rev-vdW-DF2 gives RbMnAs (space group P4/nmm) (remark: doubtful: this method may have relaxed the cell to another structure than the given one) a lattice constant a of 4.101 Å, a lattice constant c of 10.93 Å, a density of 3.891 g/cm³ and a mean distance to the nearest neighbour of 2.796 Å. As measured, RbMnAs (P4/nmm) has a = 4.4 Å (powder, 10.6 K, neutron diffraction).
r2SCAN predicts that Sn$_{3}$Si$_{2}$GeN$_{8}$ (space group Cm, no. 8) (at 2.5 GPa) has a lattice constant a of 10.33 Å, a lattice constant b of 6.036 Å, a lattice constant c of 5.968 Å, a density of 6.518 g/cm³, a mean distance to the nearest neighbour of 1.905 Å and a shortest distance from Ge to its first shell of neighbours of 1.918 Å.